Calculated properties

- MnBeZn2O4 (I-42m), -1.6% uniaxial strain along [110]: r²SCAN+rVV10 highest spin moment of any atom 4.153 μ_B, strain energy Es 1.170 meV atom⁻¹, uniaxial stress σ (positive in tension) -2.229 GPa
- EuMnSbF (Pmmn): r2SCAN highest spin moment of any atom 6.803 μ_B
- Cs3CuF6 (P-1): r²SCAN+D3(BJ)-ATM highest spin moment of any atom 1.224 μ_B
- wolframite-type NiMoO4 (P2/c), -2.4% uniaxial strain along [100]: r²SCAN+rVV10 (remark: not the ground state) highest spin moment of any atom 1.663 μ_B; vs lab value: unstrained NiMoO4 (C2/m): ordered moment = 1.45 μB (for Ni, 1.5 K, neutron powder diffraction)
- CoSnCl₅F (P1): HSE06 highest spin moment of any atom 2.675 μ_B
- erbium oxysulfide (P3̄m1): r²SCAN+SOC highest spin moment of any atom 2.833 μ_B, largest single-atom μ_orb (magnitude) 2.639 μ_B
- Hf₂RuTiO₈ (Cmmm), fixed Hf₂ZrTiO₈ cell: r2SCAN highest spin moment of any atom 1.552 μ_B
- Mg₅NiO₆ (C2/m): AM05 highest spin moment of any atom 1.531 μ_B
- Cu₂SnSiO₆ (Pmm2): PBEsol+SOC (remark: not the ground state) highest spin moment of any atom 0.582 μ_B, largest single-atom μ_orb (magnitude) 0.050 μ_B
- NiTaO₄ (F222), fixed FeTaO₄ cell: HSE06 highest spin moment of any atom 1.117 μ_B
- Ba₂V₂Se₂OF₂ (I4/mmm), -0.75% axial strain in the [100] direction: r2SCAN (remark: not the ground state; doubtful: two programs disagree under PBEsol) highest spin moment of any atom 2.357 μ_B, strain energy Es 0.430 meV atom⁻¹, uniaxial stress σ (positive in tension) -0.941 GPa
- copper chromium diselenide (R3m): HSE12 highest spin moment of any atom 3.166 μ_B
- Rb₂VCl₃F (Immm), uniaxially strained by +2.4% along [001], zero transverse strain: PBEsol+U (remark: not the ground state) highest spin moment of any atom 2.706 μ_B
- gadolinium oxide (C2/m), fixed In₂O₃ cell: r2SCAN highest spin moment of any atom 6.865 μ_B
- FrOsF₆ (R3̄m), ε_biax = +2% in the (101̄0) plane: PBEsol highest spin moment of any atom 1.588 μ_B, strain energy Es 1.090 meV atom⁻¹, average of the two in-plane principal stresses (tension taken as positive) 0.428 GPa
- Cu2MnGeSe4 (I-42m): SCAN highest spin moment of any atom 4.357 μ_B
- CrSnO₂ (P6₃/mmc): LDA highest spin moment of any atom 3.042 μ_B
- vanadium disulfide (Pa3̄), fixed MnS₂ cell: HSE06 highest spin moment of any atom 2.350 μ_B
- vanadium(II) chloride (C2/m), +3% shear, axes [010] and [001]: r²SCAN+D3(BJ)-ATM highest spin moment of any atom 2.565 μ_B, strain energy Es 0.415 meV atom⁻¹, shear stress σs 0.207 GPa
- NaTbO₂ (I4₁/amd), ε_biax = -1% in the (001) plane: PBEsol+SOC highest spin moment of any atom 5.739 μ_B, largest single-atom μ_orb (magnitude) 1.308 μ_B
- Fe₂BiSbO₈ (Immm), +2.4% axial strain in the [100] direction: TASK highest spin moment of any atom 4.261 μ_B
- ilmenite-type sodium manganese trichloride, ε_biax = -3% in the (112̄0) plane: optB86b-vdW highest spin moment of any atom 4.430 μ_B
- GdCuOSe (P4/nmm): HSE06 highest spin moment of any atom 6.932 μ_B
- TiNbF₆ (Fm3̄m): TPSS highest spin moment of any atom 1.708 μ_B